Simulation summary

compound & symmetry & case & experiment & functional & remark & result \\
\hline
orthorhombic tungsten monoboride & - & - & density 16 g/cm³ (β); WB (tetragonal, I41/amd): cohesive energy 7.73 eV per atom (atomization energy from thermochemical data at 298 K) & r2SCAN meta-GGA & - & calculated density 15.63 g/cc; energy above the convex hull of competing phases 15 meV atom⁻¹; cohesive energy per atom 7.44 eV atom⁻¹; electronic density of states at the Fermi level N(EF) 0.38 per eV per atom \\
Ba2PCl & No. 166 & - & - & AMSET (on r²SCAN's bands) & - & μn in the cell 18.7 cm²/Vs; hole drift mobility in the PV cell 0.8 cm²/Vs \\
AgHg2AlS4 & No. 121 & - & - & r2SCAN meta-GGA & - & calculated electronic band gap 0.87 eV \\
Sr6Ca7H26 & C2/m & - & - & r2SCAN meta-GGA & - & magnetic moment 0.00 μB/atom \\
CaNbO3 & Pnma & (111) surface & - & r2SCAN meta-GGA & - & surface energy per unit area 1.50 J/m^2 \\
chalcopyrite-type CuPN2(101) slab & - & - & - & r²SCAN+rVV10 & may be polar & surface energy per unit area 2.04 J/m^2 \\
WOsBe & No. 62 & - & - & r2SCAN meta-GGA & - & magnetic moment 0.00 μB/atom \\
Nb2Cr2C3 & C2/m & - & - & r2SCAN meta-GGA & - & calculated density 6.95 g/cc; energy above the convex hull of competing phases -7 meV atom⁻¹; cohesive energy per atom 6.47 eV atom⁻¹; electronic density of states at the Fermi level N(EF) 0.30 per eV per atom \\
cubic silver(I) molybdate & - & - & optical gap 3.38 eV (the highest of five samples, the lowest being 3.30 eV, at an unstated temperature, by diffuse reflectance, on a powder) & HSE06 hybrid DFT & - & calculated electronic band gap 3.60 eV \\
Ba2HgS3(001) slab & No. 62 & - & - & r2SCAN meta-GGA & - & surface energy per unit area 0.42 J/m^2 \\
CaCr4C4(110) slab & No. 87 & - & - & r2SCAN meta-GGA & - & work function 2.07 eV \\
Y5V2O12 & No. 2 & - & - & r²SCAN+U & - & calculated electronic band gap 1.05 eV \\
Mg5O4(OH)2 & No. 166 & - & - & r²SCAN+rVV10 & - & bulk elastic modulus 111 GPa \\
Cr5S8 & No. 12 & - & - & r2SCAN meta-GGA & the magnetic order is undecided & highest magnetic moment on any atom 2.60 μ_B; magnetization 0.41 T; unsigned degree of spin polarisation at EF 99 %; ferromagnetic stabilization energy relative to the lowest competing magnetic order 0.0 meV per magnetic atom \\
Ca3SiBr2 & No. 12 & - & - & r²SCAN+rVV10 & - & atomic volume 28.8 A^3/atom \\
K2Mg3H8 & No. 65 & - & - & r²SCANh & - & magnetic moment 0.00 μB/atom \\